DFT results

Crystal; Symmetry; Case; experiment; Method; Remark; Result
Cu3Si(111) surface; Pm-3m; 8.3 Å slab; -; HSE03; -; calculated band gap 0.00 eV
LaRhAsF(101) surface; P4/nmm; 7.3 Å slab; -; r²SCAN+SOC; -; ionization energy 2.88 eV
CdZn7SeTe7; P1; neutral Te-on-Zn antisite defect (site 6 of 7), 32 atoms per supercell, pure elements as reference; -; DFT-PBEsol; -; formation energy E_f 2.57 eV
Pb2Sn8Se5Te5; P1; neutral Te vacancy defect (site 3 of 5), 40 atoms per supercell, pure elements as reference; -; r²SCAN+rVV10; doubtful: it includes the strain energy of another functional's geometry; formation energy E_f 2.06 eV
Cd4HgSeTe4; Imm2; (100) surface, 4.5 Å film; -; PET-MAD-S 1.6 (machine-learned potential); -; specific surface energy 0.22 J m-2
SrCaAg2As2; P-3m1; -; -; DFT-r2SCAN; -; "a-axis lattice constant 4.500 Å; lattice parameter c 8.062 Å; crystallographic density Dx 5.794 g/cc; mean nearest-neighbour distance 2.820 Å; shortest interatomic distance 2.599 Å"
Pd3Au3Ag; P63/m; neutral Au-on-Pd antisite defect, 28 atoms per supercell, pure elements as reference; -; DFT-r2SCAN; -; formation energy E_f -0.09 eV
Zn4Se3Te; Pmm2; Cl substituting for Te, substitution level 1/4; -; rVV10; -; ΔE_sub -0.26 eV
AcHO2; P21/m; -; -; HSEsol; -; calculated lowest direct band-gap energy E_dir 4.758 eV
K2CdSnS4(001) surface; I-42m; 10.1 Å slab; -; TASK; -; ionization energy 5.81 eV
Ti2TaRuAl4; Pmm2; -; -; DFT-HSE06; -; electronic density of states near the Fermi level (within about 0.4 eV) 0.477 states/eV per atom
RuIr; Cm; Au substituting for Ru (site 5 of 5), substitution level 1/15; -; DFT-HSE06; doubtful: it includes the strain energy of another functional's geometry; ΔE_sub 1.68 eV
Sc7AlN8; R-3m; -; -; DFT-PBEsol; -; incompressibility 217 GPa
Mg3ZnSn2O8; Imm2; neutral Sn vacancy defect, 28 atoms per supercell, pure elements as reference; -; SevenNet-0+D3(BJ) (machine-learned potential); -; formation energy E_f 10.61 eV
Ti10Ga6C; P-31m; Ge substituting for Ga, substitution level 1/18; -; DFT-r2SCAN; -; "a-axis lattice constant 7.579 Å; lattice parameter c 5.288 Å; average distance from the dopant site to its 12 nearest neighbors 2.833 Å; change in average atomic volume -0.162 %"
alpha-PbO2-type GeO2; -; Cu substituting for Ge, substitution level 1/8; -; DFT-PBEsol; -; ΔE_sub 5.42 eV
BaSiF6(110) surface; Fm-3m; 9.0 Å slab; -; DFT-HSE06; -; specific surface energy 0.51 J m-2
Ta4MnSi(101) surface; P4/mcc; 7.8 Å slab; -; SevenNet-l3i5 (machine-learned potential); -; specific surface energy 2.08 J m-2
VTa2NbC4; I-4m2; neutral Nb vacancy, 32-atom cell, from the pure elements; -; DFT-HSE06; doubtful: it includes the strain energy of another functional's geometry; formation energy E_f 4.98 eV
Ba2NH(11-20) surface; P-3m1; 5.8 Å slab; -; WC; -; EA 1.21 eV
rutile TiO2; P42/mnm; Br substituting for O, 3.12% Br-doped; undoped TiO2 (rutile, P42/mnm): band gap = 3.1 eV; BLYP; doubtful: the moment doesn't fit the electron count, so bands are partly filled on this k-mesh; "calculated largest spacing between adjacent energy levels near the Fermi level 1.808 eV; calculated energy gap between occupied and unoccupied states 0.000 eV"
MgCr4S8; R-3m; Fe substituting for Cr (site 2 of 2), substitution level 1/8; -; DFT-PBEsol; -; ΔE_sub 0.82 eV
LaAuS2; C2/m; (010) surface, 4.6 Å film; -; PBEsol+D3(BJ); -; ionization energy 5.45 eV
PtAu4Ag4; I4/mmm; -; -; PET-OMat-S (machine-learned potential); without LO-TO splitting; highest optical phonon frequency at Γ 149 cm⁻¹
Co3NiCu2; Pm; -; -; BLYP; -; "electronic density of states near the Fermi level (within about 0.4 eV) 1.168 states/eV per atom; spin polarization near the Fermi level -72.16 %; largest on-site spin moment 1.650 μ_B"
Ta4SeS7; R3m; -; -; r²SCAN+D3(BJ); -; incompressibility 47 GPa
Sn3O4; P21/c; Fe substituting for Sn (3-fold site), substitution level 1/12; Sn3O4 (P21/c): band gap = 2.61 eV (nanostructure, diffuse reflectance); DFT-HSE06; -; "calculated largest spacing between adjacent energy levels near the Fermi level 2.235 eV; calculated energy gap between occupied and unoccupied states 2.235 eV; net spin magnetic moment per cell 4 μ_B; largest on-site spin moment 3.376 μ_B"
Y2GaSi2(100) surface; Immm; 6.0 Å slab; -; HISS; doubtful: it includes the strain energy of another functional's geometry; specific surface energy 1.46 J m-2
orthorhombic La2CoO4; -; neutral Co vacancy defect, calculated in a cell of 28 atoms; -; BEEF-vdW; -; "electronic density of states near the Fermi level (within about 0.4 eV) 0.292 states/eV per atom; spin polarization near the Fermi level -71.35 %; net spin magnetic moment per cell 7 μ_B; largest on-site spin moment 2.455 μ_B"
MgCoF4; Cmmm; O substituting for F (next to 1 Co and 2 Mg), 6.25% O doping, +1% biaxial strain in the (001) plane ({001} in the parent tetragonal cell); -; HISS; -; "calculated energy gap between occupied and unoccupied states 3.520 eV; net spin magnetic moment per cell 13 μ_B"
ZrSe3; P21/m; Bi substituting for Se (site 3 of 3), 8.33% Bi-doped; -; r²SCAN+D3(BJ); -; "a-axis lattice constant 5.378 Å; b-axis lattice constant 3.712 Å; lattice parameter c 9.621 Å; average distance from the dopant site to its 4 nearest neighbors 3.036 Å; change in average atomic volume -0.665 %"
CuInCl4; I-4; Al substituting for In, 12.5% Al-doped; -; DD-r²SCANH; -; "calculated largest spacing between adjacent energy levels near the Fermi level 4.161 eV; calculated energy gap between occupied and unoccupied states 4.161 eV"